Simulation summary

LuSc₂N₃ (Immm), uniaxial strain ∥ [001]: +2.4%
functional: r2SCAN
remark: without LO-TO splitting
ω_max(Γ): 547 cm^-1

Au₄PbBi (F4̄3m), (001) in-plane biaxial strain of +0.8%
functional: PBE
remark: doubtful
strain energy per atom: 0.181 meV/atom

BiScO₃ (I4/mcm)
functional: MACE-MPA-0 (machine-learned potential)
cell volume per atom: 13.4 Å^3/atom
observed: BiScO3 (C2): volume 13.73 Å³/atom (diffraction)

Hf₂ZrTiO₈ (P2), uniaxial strain ∥ [001]: +1.6%
functional: GW (G0W0@PBE)
calculated min. direct gap: 4.797 eV

PbSnO3 (Pca21)
functional: vdW-DF2
electron band mass: 0.60 mₑ

GeSb2Se2Te2, sheet, +2.25% uniaxial strain along a shortest lattice vector
functional: PBEsol
mean distance to the closest neighbouring atom: 2.828 Å
thickness t measured between outermost atomic centres: 10.65 Å
min. Se–1NN distance: 2.611 Å
maximum distance from Se to its first-shell neighbors: 2.800 Å
in-plane lateral strain: -0.647 %

InB3P4 (R3m), at 3 GPa
functional: BLYP
calculated bandgap: 0.00 eV

ZrAs (Fm3̄m)
functional: PBEsol
remark: without LO-TO splitting
ω_max(Γ): 241 cm^-1

SiTa (I4̄m2)
functional: PBE
cell volume per atom: 16.9 Å^3/atom

hexagonal GeSb₄Te₇ (P3̄m1), (0001) in-plane biaxial strain of +1%
functional: rVV10
cell volume per atom: 33.4 Å^3/atom

BaAl₂HfO₆ (R32)
functional: PBE0@PBE
calculated min. direct gap: 5.682 eV

WMo (C2/m), uniaxial strain ∥ [010]: +1.5%
functional: PET-OMAD-S (machine-learned potential)
strain energy per atom: 2.867 meV/atom
longitudinal stress in uniaxial tension (+) or compression (−): 4.001 GPa

ZrTi4N5 (R-3m)
functional: MACE-MPA-0 (machine-learned potential)
elastic stiffness c44: 172.5 GPa

SnPt₂S₆ (P3̄1m), (0001) in-plane biaxial strain of -2%
functional: PBE+D3(BJ)
lowest zone-center optical phonon frequency (negative if imaginary): 79.21 cm^-1

Sc₄InN₅ (Immm), (100) in-plane biaxial strain of +1.5%
functional: PBEsol
cell volume per atom: 11.7 Å^3/atom

Hg₂STe (P3m1)
functional: Stillinger-Weber (force field)
lowest zone-center optical phonon frequency (negative if imaginary): 45.11 cm^-1